formula, symmetry, system, measured, theory, remark, result
ordered In₀.₆Ga₀.₄As₀.₄Sb₀.₆, "C2, monoclinic", on the lattice of In3Ga2P2Sb3, -, DFT-HSE06, -, calculated min. direct gap 0.747 eV
In3Al2PSb4, C2, +1.5% biaxial strain in the (001) plane, -, DFT-PBEsol, -, harmonic mean of the directional hole effective masses 0.065 m0; E(ε) − E(0) 3.212 meV atom⁻¹; mean in-plane stress (negative in compression) 1.285 GPa
ordered Pd₄Ga₃Sn₀.₅Ge₀.₅, "R3, rhombohedral", "+1% biaxial strain in the (0001) plane, other dimensions held", -, DFT-PBEsol, -, electronic density of states near the Fermi level (within about 0.4 eV) 0.220 states/eV per atom; E(ε) − E(0) 2.852 meV atom⁻¹; mean in-plane stress (negative in compression) 3.065 GPa
orthorhombic inverse perovskite Sr₃SiO, -, -1.2% biaxial strain in the (001) plane, "Sr3SiO (Pnma): a = 7.117 Å (structure determination, on the paper's own axes)", DFT-r2SCAN, -, cell parameter a 7.067 angstrom; unit cell dimension b 9.987 angstrom; c-axis length 7.186 angstrom; density 4.020 g/cm^3; mean NN distance 2.668 angstrom; minimum distance from Si to its nearest neighbors 3.178 angstrom
Co3Al4, I4/mmm, +0.75% biaxial strain in the (001) plane, -, DFT-PBEsol, -, electronic density of states near the Fermi level (within about 0.2 eV) 0.673 states/eV per atom; spin polarization near the Fermi level -31.58 %; maximum atom-resolved spin moment 0.963 Bohr magnetons; magneto-crystalline anisotropy energy per atom (positive values indicate an easy axis) -0.066 meV atom⁻¹; magnetocrystalline anisotropy energy per unit volume (positive values favor an easy axis) -0.857 MJ/m³; element-resolved orbital moment for the most magnetic element 0.040 Bohr magnetons
Pb₄MgSSe₄, "I4/m, tetragonal", +0.5% biaxial strain in the (001) plane, -, DFT-PBEsol, "doubtful: the k-points may have missed a band edge, or a crossing of bands", calculated min. direct gap 0.808 eV
ordered IrSnSe₀.₅S₀.₅, "Pc, monoclinic", +1.2% biaxial strain in the (010) plane, -, DFT-HSE06, -, calculated min. direct gap 1.345 eV; E(ε) − E(0) 4.996 meV atom⁻¹; mean in-plane stress (negative in compression) 3.400 GPa
ZrSr₂O₂Se₂, "I4/mmm, tetragonal", -, -, DFT (LDA), -, E_f -2.8 eV atom⁻¹
AsAlNSb, "P3m1, trigonal", -, -, PET-OMat-S (machine-learned potential), -, E_f 0.4 eV atom⁻¹
ZnAuPt₂Ba₄, "P6̄m2, hexagonal", -, -, DFT-PBEsol, "doubtful: the average over energy may be far from the value at the Fermi level itself, and can even change the other way", electronic density of states near the Fermi level (within about 0.2 eV) 0.741 states/eV per atom
Bi₂FeSrO₆, "R3, rhombohedral", "+3% uniaxial strain along [0001], other dimensions held", -, DFT-PBEsol, -, net magnetization 0.4 Bohr magnetons per atom
Ag₁₂PtNi, "P1̄, triclinic", -, -, EAM (force field), -, mean atomic volume 16 Å3/atom
Ga₂BN₃, "Imm2, orthorhombic", at 7.5 GPa, -, GW (G0W0 from HSE06), -, calculated min. direct gap 4.856 eV
Si₃Ge₂Sn, "I4̄m2, tetragonal", -, -, DFT-r2SCAN, -, elastic stiffness constant C13 49.65 GPa; elastic stiffness constant C33 131.5 GPa; elastic stiffness constant C44 62.78 GPa; ν (Hill average) 0.220; empirically predicted hardness HV 8.020 GPa; longitudinal wave velocity of the polycrystalline aggregate 5.950 km s⁻¹
ordered GeSe₀.₂₅Te₀.₇₅, "Pmc2₁, orthorhombic", -, -, LDA+SOC, -, harmonic mean of the directional hole effective masses 0.167 m0
SnAg₂Mg, "P4/mmm, tetragonal", -, -, DFT-PBEsol, -, E_f -0.1 eV atom⁻¹
fluorite-type Sn₂Pt, "Fm3̄m, cubic", -1.5% biaxial strain in the (111) plane, -, optB88-vdW, -, electronic density of states near the Fermi level (within about 0.2 eV) 0.378 states/eV per atom; ⟨vF⟩ 8.585 10⁵ m/s; E(ε) − E(0) 4.207 meV atom⁻¹; mean in-plane stress (negative in compression) -1.745 GPa
CH₃N₃O₂S, "P1̄, triclinic", -, -, r2SCAN+D3(BJ), -, calculated energy gap 4.5 eV
Ni₁₂CoFe₃, "P4/mmm, tetragonal", -, -, MEAM (force field), -, G_VRH 93.31 GPa; Young's modulus (Voigt–Reuss–Hill average) 240.0 GPa; elastic stiffness constant C11 279.5 GPa; elastic stiffness constant C12 140.8 GPa; elastic stiffness constant C13 140.4 GPa; elastic stiffness constant C33 281.0 GPa
VTiTa₂C₃, "Cm, monoclinic", -, -, mTASK, -, electronic density of states near the Fermi level (within about 0.2 eV) 0.393 states/eV per atom
Cu3AsS3Se, Cm, -1.5% biaxial strain in the (010) plane, -, MS-PBEl, -, electronic density of states near the Fermi level (within about 0.2 eV) 0.100 states/eV per atom
ZrPd4Au4, I4/mmm, -, -, DFT-PBEsol, -, mean atomic volume 16 Å3/atom
RbIrS2, P63/mmc, -, -, WC, -, calculated min. direct gap 1.193 eV
Ga₂ZnIr₂Co₂Fe, "P4mm, tetragonal", -, -, PBEsol+DMFT, -, maximum long-time d-shell magnetic moment in the paramagnetic phase 2.693 Bohr magnetons; largest instantaneous d-shell magnetic moment 2.877 Bohr magnetons